Computed values

compound & space group & experiment & theory & formation energy per atom [eV/atom] \\
\hline
ordered LaI2.25Br0.75 & Pmm2, #25 & - & r2SCAN+rVV10 & -1.90 \\
NaBe2AlTe4 & Pc, #7 & - & r2SCAN+rVV10 & -0.55 \\
BaGd2PtO5 & P4/mbm, #127 & - & PBE & -2.63 \\
SrLa2O4 & R-3m, #166 & - & r²SCAN & -3.46 \\
Mn3O2F2 & I41md, #109 & - & r2SCAN+U & -2.33 \\
Y2Mn3RuGe4 & P-4m2, #115 & - & r²SCAN & -0.64 \\
RbLaS2 & R-3m, #166 & - & r²SCAN & -2.18 \\
NaLaNi2O6 & P3m1, #156 & - & r²SCAN & -1.78 \\
LiAlO2 & I-42d, #122 & LiAlO2 (P41212): formation enthalpy -1190 kJ/mol (298 K, Kubaschewski's thermochemical tables) & r²SCAN & -2.94 \\
LiReNF5 & P-1, #2 & - & r²SCAN & -2.26 \\
LuAsO3 & R3c, #161 & - & HSE06 & -2.28 \\
EuAu & Pnma, #62 & - & r²SCAN & -0.87 \\
AgGaGeSe4 & I-4, #82 & - & r2SCAN+rVV10 & -0.43 \\
Rb2MnTe2 & Ibam, #72 & - & PBE & -0.78 \\
CaNb2O6 & Pmc21, #26 & CaNb2O6 (Pbcn): formation enthalpy -2664 kJ/mol, or -3.068 eV/atom (powder, 298.15 K) & r²SCAN & -3.09 \\
K2NiAs2 & Cmcm, #63 & - & PBE & -0.30 \\
CuCrO4 & I-4, #82 & - & r²SCAN & -1.39 \\
LiPt2Ga & Fm-3m, #225 & - & r²SCAN & -0.76 \\
Li5Ni3O8 & P2/m, #10 & - & r²SCAN & -1.60 \\
Np2Pd2In & P4/mbm, #127 & - & r²SCAN & -0.68 \\
Li2SiTeO6 & Pnn2 & - & r²SCAN & -2.03 \\
LuYAl2O6 & Pmc21 & - & PBE & -3.27 \\
Sr3BiO3Br3 & Cm, #8 & - & HSEsol & -2.17 \\
CoMn2F6 & C2/c, #15 & - & r2SCAN+U & -2.73 \\
TlAgO2 & R-3m & - & r²SCAN & -0.55 \\
Mg2TiSiO6 & R3 & - & r²SCAN & -3.07 \\
CsMnCrF6 & Imma & - & PBE & -2.65 \\
K3P & P-3c1, #165 & - & r²SCAN & -0.35 \\
Mn3Pt4 & I4/mmm & - & PBE & -0.42 \\
Fe3O2F5 & C2 & - & r2SCAN+U & -2.31 \\
NaMnBr4 & Fdd2, #43 & - & r2SCAN+U & -1.15 \\
Ti2SnB & Cmcm & - & r²SCAN & -0.48 \\